MgTeO3 [R-3]
functional: r2SCAN+rVV10
calculated electronic band gap: 3.64 eV

trigonal Bi$_{2}$Ge$_{2}$S$_{5}$ [P$\bar{3}$m1]
functional: HSE06
calculated electronic band gap: 1.06 eV

rhombohedral CaMgSe$_{2}$ [R$\bar{3}$m]
functional: HSE06
calculated electronic band gap: 3.35 eV

orthorhombic Li$_{6}$Ba$_{8}$Mg$_{2}$NF$_{23}$ [Imm2]
functional: HSE06
calculated electronic band gap: 3.42 eV

Cr3Sn4Sb3O20 [Cmm2]
functional: HSE06
calculated electronic band gap: 3.19 eV

Ag3Sn5P6 [I-43m]
functional: DD-RSH-CAM with spin-orbit coupling
calculated electronic band gap: 0.91 eV

Se8S [C2]
functional: HSE06
calculated electronic band gap: 1.67 eV

tetragonal Li$_{2}$LaBC$_{2}$ [I4/mmm]
functional: r²SCAN
calculated electronic band gap: 0.00 eV

orthorhombic BaZrN$_{2}$ [Pna2$_{1}$]
functional: DD-RSH-CAM with spin-orbit coupling
calculated electronic band gap: 3.40 eV
observed: BaZrN2 (P4/nmm): band gap = 1.97 eV (polycrystal, optical absorption edge)

Ca4SnAs4 [P21]
functional: r2SCAN+rVV10
calculated electronic band gap: 0.97 eV

SrIn2S4 [Fddd]
functional: HSE06
calculated electronic band gap: 3.22 eV

tetragonal lithium nitridotungstate (Li$_{6}$WN$_{4}$) [P4$_{2}$/nmc]
functional: HSE06
calculated electronic band gap: 4.28 eV

tetragonal strontium carbodiimide (SrCN$_{2}$) [I4/mcm]
functional: HSEsol
calculated electronic band gap: 4.19 eV

monoclinic YAsP$_{4}$ [P2$_{1}$/m]
functional: HSE06
calculated electronic band gap: 0.79 eV

tetragonal RbIn$_{9}$As$_{8}$Te$_{2}$ [P4$_{2}$/mmc]
functional: r2SCAN+rVV10
calculated electronic band gap: 0.07 eV

tetragonal tantalum orthoborate (TaBO$_{4}$) [I4$_{1}$/amd]
functional: DD-r2SCANH with spin-orbit coupling
calculated electronic band gap: 5.96 eV

orthorhombic SrSnSi$_{5}$N$_{8}$ [Pmn2$_{1}$]
functional: HSE06
calculated electronic band gap: 3.34 eV

monoclinic Re$_{17}$OsGeAs$_{41}$ [Cm]
functional: r2SCAN+rVV10
calculated electronic band gap: 0.00 eV

triclinic Cs$_{3}$CoFeWN$_{4}$ [P$\bar{1}$]
functional: HSE06
calculated electronic band gap: 2.04 eV

Cu2Al2Te3Se [C2]
functional: HSE06 with spin-orbit coupling
calculated electronic band gap: 1.88 eV

Cs6Ta5NbBrF35 [P1]
functional: r2SCAN+rVV10
calculated electronic band gap: 3.66 eV

triclinic ScSb$_{5}$O$_{14}$ [P$\bar{1}$]
functional: r²SCAN
calculated electronic band gap: 1.89 eV

Al2Si34C35O [Pm]
functional: r²SCAN
calculated electronic band gap: 1.48 eV

tetragonal Bi$_{4}$TiSi$_{2}$O$_{12}$ [I$\bar{4}$2d]
functional: G0W0 with spin-orbit coupling
calculated electronic band gap: 5.40 eV